Computed values

We ran DFT-r2SCAN on ordered IrSb$_{2.5}$As$_{0.5}$(010) [C2/m, no. 12] and found that its γ$_{surf}$ is 0.96 J m-2.
When the (01$\bar{1}$1) facet of scandium gallium sulfide (ScGa$_{3}$S$_{6}$) [P3$_{1}$, no. 144] is calculated with DFT-r2SCAN, the γ$_{surf}$ is 0.47 J m-2.
We ran r²SCAN, without spin-orbit coupling, over all directions on MnV4S8 [F-43m] and found that its electron band mass is 2.12 mₑ.
When W$_{4}$Sc$_{3}$CoY$_{4}$O$_{24}$ [Cc, no. 9] is calculated with DFT-HSE06, the computed band gap with SOC is 3.87 eV.
When bismuth aluminum oxide (Bi$_{3}$Al$_{5}$O$_{12}$) [Ia$\bar{3}$d, no. 230] is calculated with DFT-r2SCAN, the formation energy from the elements is -2.52 eV atom⁻¹.
When cesium holmium telluride (CsHo$_{2}$Te$_{3}$) [P$\bar{6}$m2, no. 187] is calculated with DFT-r2SCAN (remark: 4f moments left out; the magnetic order is undecided), the maximum magnetic moment on an individual atom is 0.06 μB, the magnetization is 0.01 T, the absolute DOS spin polarization at E$_{F}$ is 19 % and the energy gain of the FM state over the most stable alternative spin configuration is 0.0 meV per magnetic atom.
We ran r²SCAN+rVV10 on sodium holmium sulfide (NaHoS$_{2}$) [R$\bar{3}$m, no. 166] and found that its crystal density is 4.77 g/cm^3 and its E$_{hull}$ (compound itself excluded from the hull) is -158 meV per atom.
We ran DFT-HSE06 on lithium magnesium vanadium oxide (LiMg$_{4}$V$_{3}$O$_{12}$) [I$\bar{4}$2d, no. 122] and found that its magnetization M is 0.00 μB/atom.
Experimentally, PdS2 (Pbca) has a band gap of 0.7 eV. We ran r²SCAN+rVV10 on palladium disulfide [P2$_{1}$/c, no. 14] and found that its computed energy band gap is 0.68 eV.
We ran HSE06+D3 on platinum tin sulfide (PtSn$_{3}$S$_{8}$) [P2/m, no. 10] and found that its computed energy band gap is 2.03 eV.
When CdZnGe2O6 [R3] (temperature: 300, bands: hse06, carriers: electrons, doping: 19) is calculated with r²SCAN's bands fitted to HSE06's (with spin-orbit coupling), the HSE06 band gap of the underlying bands, including spin–orbit coupling is 3.19 eV.
When Ca$_{12}$Se$_{3}$F$_{20}$ [C2/m, no. 12] is calculated with DFT-r2SCAN, the formation energy from the elements is -3.86 eV atom⁻¹.
When ZnCaNI [Pbca, no. 61] (temperature: 300) is calculated with Boltzmann equation in PET-MAD, on a structure that the potential relaxed and DFT didn't, the wave-like tunneling fraction of κ$_{L}$ at 300 K from the Boltzmann transport equation with a machine learning potential is 41.57 %, the τ$_{4ph}$⁻¹/τ$_{tot}$⁻¹ for heat-carrying phonons at T = 300 K (machine-learned potential, Boltzmann equation) is 15.0 %, the Λ$_{50}$ at 300 K (phonon BTE, MLIP) is 2.1 nm, the 300 K lattice thermal conductivity (LTC) along a from the Peierls–Boltzmann equation using a machine-learned potential is 0.75 W/m·K, the MLIP-BTE κ$_{l}$ ∥ b at 300 K is 1.31 W/m·K and the c-axis lattice thermal conductivity at 300 K from the Boltzmann transport equation with a machine-learned potential is 0.56 W/m·K.
When calcium magnesium aluminum carbide (CaMgAl$_{4}$C$_{4}$) [P2/m, no. 10] is calculated with DFT-r2SCAN, the formation energy from the elements is -0.26 eV atom⁻¹.
We ran r²SCAN, for the best-conducting or the mean polarisation on LiMg2PSb [P3m1] and found that its lowest plasmon energy ħω_p (highest-conductivity or averaged polarization) is 2.00 eV.
We ran HSEsol on pyrite-type MgTe2 [Pa-3] and found that its magnetization M is 0.00 μB/atom.